DFT results

GaAl3O6 (R3), Cd substituting for Ga, 1 in 4 by GGA-PBE -> theoretical largest spacing between adjacent energy levels near the Fermi level 4.152 eV, theoretical occupied-unoccupied gap 0.000 eV [expt.: GaAl3O6 (alloy, R-3c): band gap = 7.88 eV (film, XPS energy-loss onset)]
ZrTiSe4 (P2/m, No. 10), neutral Ti self-interstitial (Ti_i), 24-atom cell by PBE+D3(BJ) -> displacement d_max of the most displaced host atom 0.128 Å
Ti4Ta2HfVSi8 (Cmmm) by GGA-PBEsol -> V/N 14.7 A^3/atom
B2AlAsSb2 (P3m1), neutral Al vacancy, 24-atom cell by GGA-PBEsol -> average outward displacement of the defect's nearest neighbors -0.243 Å, displacement d_max of the most displaced host atom 0.303 Å
NiCuAl (Cm) by GGA-PBE -> V/N 12.4 A^3/atom
2H-lead(II) iodide (P-3m1, No. 164), Ga replacing Pb (Ga_Pb), under -0.75% of biaxial strain in the (0001) plane, 1 in 9 by PBE+D3(BJ) -> unit-cell parameter a 4.524 Å, c lattice constant 6.944 Å, average distance from the impurity site to the 6 nearest atoms 3.016 Å, lattice volume change on a per-atom basis -1.171 %
Ti2CN (P4/mmm, No. 123), (110) face, 8.5 Å film by GGA-PBEsol -> WF 3.56 eV
HfSnSi2O8 (I-4m2), B substituting for Si (site 1 of 2), 25% B by LDA -> theoretical largest spacing between adjacent energy levels near the Fermi level 2.133 eV, theoretical occupied-unoccupied gap 0.139 eV
TaMoGe2Si2 (C2/m) by SevenNet-l3i5 (machine-learned potential) -> bulk elastic modulus 197 GPa
MgAgN (Pnma), (010) surface, 7.1 Å film by RPBE -> theoretical energy gap 0.00 eV
MoRu2Ir2Al4 (P3m1, No. 156), neutral Al vacancy defect (v_Al) (next to 6 Al and 4 Ir), 36-atom cell, from the pure elements by GGA-PBEsol (remark: doubtful: a label or description may not fit the structure that was computed) -> E_form 1.30 eV
GaAl3N4 (P3m1), B substituting for Ga, 1 in 4 by PW91 -> theoretical largest spacing between adjacent energy levels near the Fermi level 3.347 eV, theoretical occupied-unoccupied gap 3.347 eV [expt.: GaAl3N4 (alloy, P63mc): band gap = 5.2 eV (film, doped, 295 K, photoluminescence)]
hexagonal indium nitride, neutral In vacancy defect (v_In), 36-atom cell by LDA -> average outward displacement of the defect's nearest neighbors 0.219 Å, displacement d_max of the most displaced host atom 0.299 Å
Mo3ReS5Te3 (Cm, No. 8) by PBE+D3(BJ) -> formation enthalpy -0.58 eV per atom
TiSSe (P63mc, No. 186), two-dimensional structure, 1 layer by r²SCAN -> EA 5.72 eV
double perovskite barium nickel tungstate by GGA-PBEsol -> maximum local spin moment 1.580 μB [expt.: ordered moment = 2.3 μB (perovskite, for Ni, neutron diffraction)]
SnSiO4 (Cmmm, No. 65), N replacing O (N_O) (3-fold site), 1 in 16 by GGA-PBE (remark: doubtful) -> maximum local spin moment 0.510 μB
CaMnZn2 (P4/nmm, No. 129), (100) face, 8.1 Å film by LDA (remark: doubtful: it includes the strain energy of another functional's geometry) -> surface energy γ 0.29 J m-2
ScAlTaVO8 (I-4) by GGA-PBEsol -> formation enthalpy -2.83 eV per atom
GaAlP2 (P-4m2, No. 115) by GFN1-xTB (tight binding) -> V/N 21.9 A^3/atom
ScInGa2Se6 (P-3m1, No. 164), neutral Se vacancy defect (v_Se) (next to 1 Ga and 3 In), 40-atom cell by r²SCAN -> DOS near EF (about ±0.4 eV) 0.273 states/eV per atom
Co2Pd (Immm, No. 71) by GGA-PBEsol -> DOS near EF (about ±0.4 eV) 1.085 states/eV per atom, degree of spin polarisation around EF -68.60 %, maximum local spin moment 1.780 μB
Zn2SnSiO6 (R3, No. 146) by GGA-PBE -> unit-cell parameter a 5.123 Å, c lattice constant 13.43 Å, ρ 6.099 g cm⁻³, mean nearest-neighbour distance 1.883 Å, average distance between Si and its 6 nearest neighbours 1.829 Å
Sc2InN3 (C2/m), (100) surface, 20.4 Å film by GGA-PBE -> EA 3.12 eV